Crystal, Space group, Case, Method, Remark, Result, experimental value
Fe2DySi2, I4/mmm, -, r²SCAN, -, density 7.07 g/cm³; energy above competing phases -69 meV/atom; states at Fermi level 0.27 per eV per atom, -
rock-salt hafnium(III) nitride, Fm-3m, spin-unpolarized, r²SCAN, -, volume 11.6 Å³/atom, HfN (Fm-3m): volume = 11.53 Å³/atom (diffraction)
(111) PtSi51 surface, P1, -, r²SCAN, -, surface energy 1.55 J/m2, -
CsCl-type AgLa, Pm-3m, -, r²SCAN, -, energy of formation -0.26 eV/atom, -
Fe2ThSi2, I4/mmm, -, r²SCAN, -, density 8.08 g/cm³; energy above competing phases -41 meV/atom; cohesive energy 5.46 eV/atom; states at Fermi level 0.48 per eV per atom, -
NaErMgCl6, Cc, -, r²SCAN+rVV10, -, volume 24.6 Å³/atom, -
caustic soda, Pnma, -, r²SCAN, -, calculated least direct gap 4.19 eV, -
50 nm Si layer doped with 4×10²⁰ cm⁻³ P on a substrate doped with 1×10¹⁷ cm⁻³ B after annealing at 1250 °C for 0.0085 s, -, -, r²SCAN solubility by mass action in a pair-diffusion simulation, -, active dopant at the surface 30.5 10¹⁹ cm⁻³, -
thallic phosphate, Pnma, -, r²SCAN, -, net moment 0.00 μB/atom, -
sodium metabismuthate, Cmcm, -, r²SCAN, -, volume 13.2 Å³/atom, NaBiO3 (R-3): volume = 14.31 Å³/atom (diffraction)
Pt3P2, Pccn, (010) surface, r²SCAN, -, work function 5.24 eV, -
RhRu3CsAs4, Pma2, -, r²SCAN+rVV10, -, net moment 0.00 μB/atom, -
Br|Si3|H at +1% strain with 16.5×10¹² holes per cm², -, -, "VASP (PBE, rigid bands)", -, Stark shift of the gap 36 meV, -
diamond (111) terminated with 2/3 H and 1/3 OH under −1% strain, -, -, GGA-PBEsol, counted from the hydrogen-terminated face, added surface stress -0.318 N/m, -
Tc2ZrSb, Fm-3m, -, r²SCAN, -, density 9.97 g/cm³; energy above competing phases 68 meV/atom; cohesive energy 5.52 eV/atom; states at Fermi level 0.69 per eV per atom, -
InYF6, P21/m, -, r²SCAN+rVV10, -, "holes' distance to the next band at their edge 0.29 eV; electrons' least distance to the next band, among the states near their edge 1.78 eV; holes' least distance to the next band, among the states near their edge 0.10 eV; distance from the electrons' edge to the other spin's 0.00 eV; distance from the holes' edge to the other spin's 0.00 eV", -
PdLi2Cl6, R-3, -, vdW-DF-cx, -, energy of formation -1.17 eV/atom, -
TiCuSn, P63mc, (0001) surface, RPBE, -, adsorption energy of N by RPBE -1.75 eV, -
Pd(100) homoepitaxy under +2% strain at 540 K and a deposition rate of 100 ML/s, -, -, PBE barriers and bonds in kinetic Monte Carlo, -, log10 of the islands per cm² 12.97; seed left bare at 1 ML 10.1 %, -
CuTl2PS4, C222, -, rev-vdW-DF2, -, density 6.01 g/cm³; energy above competing phases 49 meV/atom, -
InPtSi, R-3m, -, r²SCAN, -, density 9.97 g/cm³; cohesive energy 4.75 eV/atom; states at Fermi level 0.30 per eV per atom, -
caesium hydroxide, Pnma, -, r²SCAN, -, volume 18.6 Å³/atom, -
Rh(111) at +2% strain, -, -, RPBE with the computational hydrogen electrode, -, overpotential of oxygen reduction 1.17 V, -
ordered TiTa0.5Nb0.5, Immm, -, r²SCAN+rVV10, -, net moment 0.52 μB/atom, -